compound, symmetry, case, functional, remark, result, experiment
rhenium trioxide (ReO3), "P6_322, No. 182", +1.5% biaxial strain parallel to (0001), MACE-MPA-0 (machine-learned potential), -, elastic strain energy 4.272 meV per atom; half-trace of the in-plane stress tensor (compression negative) 3.817 GPa, -
WNb3O8, "P2/m, No. 10", +2% biaxial strain parallel to (001), PW91, -, "near-Fermi-level density of states (DOS, window half-width ≈ 0.4 eV) 0.475 states/eV per atom", -
WN, P63mc, on the lattice of NbN, r²SCAN, -, "near-Fermi-level density of states (DOS, window half-width ≈ 0.2 eV) 0.777 states/eV per atom; mean Fermi speed 3.731 10⁵ m/s", -
Pd2SrAs2, "I4/mmm, No. 139", under an applied pressure of 4 GPa, LDA, -, lattice parameter a 4.262 angstrom; lattice parameter c 10.06 angstrom; density 8.184 g/cm³; nearest-neighbor distance averaged over all atoms 2.631 angstrom; shortest Pd nearest-neighbour distance 2.488 angstrom; longest Pd bond length in the first coordination shell 2.488 angstrom, "Pd2SrAs2 (ThCr2Si2-type, collapsed tetragonal, I4/mmm) at ambient pressure: a = 4.376, c = 10.167 Å (powder XRD)"
VO4, C2/c, -, r2SCAN+D3(BJ), -, mean atomic volume 11 Å³ per atom, -
HfSi4CGe4, "R3m, No. 160", -, r²SCAN, -, mean atomic volume 20 Å³ per atom, -
Ni4Pd3, "R-3m, No. 166", magnetic ordering: ferromagnetic, PBE, -, "near-Fermi-level density of states (DOS, window half-width ≈ 0.4 eV) 1.542 states/eV per atom; spin polarisation in the vicinity of the Fermi level -52.57 %; largest on-site spin moment 0.754 Bohr magnetons", -
indium suboxide (In2O), "Pn-3m, No. 224", -, PBEsol+SOC, without LO-TO splitting, highest Γ-point phonon frequency 315 cm-1, -
AlMn7Sc4, "P-3m1, No. 164", -, PET-OMAD-S (machine-learned potential), -, mean atomic volume 14 Å³ per atom, -
NbRb3S4, "I-42m, No. 121", -, PBE, -, ΔE_f -1.2 eV atom⁻¹, -
GeSiN2O, "P2_1, No. 4", +2.4% biaxial strain parallel to (001), LDA, -, mean atomic volume 13 Å³ per atom, -
AlSc2Y2N5, "R3m, No. 160", -, SevenNet-l3i5 (machine-learned potential), -, min. optical phonon freq. at Γ (imag. as negative) 97.51 cm-1, -
triniobium tin (Nb3Sn), "Pm-3m, No. 221", "-1.5% (111) biaxial strain, out-of-plane dimension fixed", PBE, -, "near-Fermi-level density of states (DOS, window half-width ≈ 0.2 eV) 0.999 states/eV per atom; elastic strain energy 11.28 meV per atom; half-trace of the in-plane stress tensor (compression negative) -6.061 GPa", -
Pt3S3Te2Se, -, "2D sheet, +2% equibiaxial in-plane strain", PW91, -, computed band gap 1.1 eV, -
NbSi5C6, "P3m1, No. 156", -1.6% biaxial strain parallel to (0001), GFN1-xTB (tight binding), -, computed band gap 0.0 eV, -
MnLaKO3, "C2/m, No. 12", -, PBE+U, -, net spin moment 0.0 μB per atom, -
Au3CsO2, "P-3m1, No. 164", -0.75% biaxial strain parallel to (10-10), PBE, doubtful, conduction-band effective mass 1.78 m₀, -
TaMo, Pm-3m, +1.5% biaxial strain in the (111) plane, r²SCAN, -, "near-Fermi-level density of states (DOS, window half-width ≈ 0.2 eV) 0.629 states/eV per atom; mean Fermi speed 7.495 10⁵ m/s; elastic strain energy 6.411 meV per atom; half-trace of the in-plane stress tensor (compression negative) 4.339 GPa", -
molybdenum phosphide (MoP), "P-6m2, No. 187", +1% biaxial strain parallel to (10-10), PBE, -, "near-Fermi-level density of states (DOS, window half-width ≈ 0.2 eV) 0.404 states/eV per atom; mean Fermi speed 6.008 10⁵ m/s; elastic strain energy 3.874 meV per atom; half-trace of the in-plane stress tensor (compression negative) 4.406 GPa", -
arsenic(III) oxide (As2O3), "P-3m1, No. 164", -, PW91, -, mean atomic volume 12 Å³ per atom, As2O3 (P21/c): volume = 15.30 Å³/atom (diffraction)
ZrHf3Se8, "Pmm2, No. 25", -, PBEsol, -, ΔE_f -1.1 eV atom⁻¹, -
MgZnO2, Pmn21, -, PBE, -, static relative permittivity 8, -
Al2GaInO6, "R3, No. 146", -2.4% biaxial strain parallel to (0001), PBEsol, -, elastic strain energy 18.57 meV per atom; half-trace of the in-plane stress tensor (compression negative) -12.68 GPa, -
diantimony tetroxide (SbO2), "Fm-3m, No. 225", -, MACE-MPA-0 (machine-learned potential), -, ΔE_f -1.2 eV atom⁻¹, Sb2O4 (phase not stated): formation enthalpy = -907.5 kJ/mol (298 K)
Ge3Cl8, P21/c, -1.6% uniaxial strain along [010], rev-vdW-DF2, doubtful, conduction-band effective mass 1.68 m₀, -
CsAuF2, R-3m, on the lattice of CsAgF2, PBE, -, nearest-neighbor distance averaged over all atoms 2.673 angstrom; mean Au-site bond distance (CN = 6) 2.574 angstrom, -
Te2P2O9, Cc, "+1.5% uniaxial strain along [100], other dimensions held", PBEsol, -, directionally averaged hole effective mass (harmonic mean) 2.329 m₀; elastic strain energy 1.138 meV per atom; stress along the uniaxial loading direction (positive for tension) 2.135 GPa, -
RuHfPb2O6, "C2/m, No. 12", -, PBE, -, mean atomic volume 13 Å³ per atom, -
AlGaInAs3, "P3m1, No. 156", -, GFN1-xTB (tight binding), without LO-TO splitting, highest Γ-point phonon frequency 326 cm-1, -
HfPbCSn, "P3m1, No. 156", cell parameters taken from GePbCSn, PBEsol, -, "near-Fermi-level density of states (DOS, window half-width ≈ 0.2 eV) 0.526 states/eV per atom", -
Sn2ZnSrO6, "R3, No. 146", -, HSE06, -, "computed direct gap E_g,dir 3.525 eV", -
RhPt, R-3m, -3% biaxial strain in the (10-10) plane, PBE, -, mean atomic volume 14 Å³ per atom, -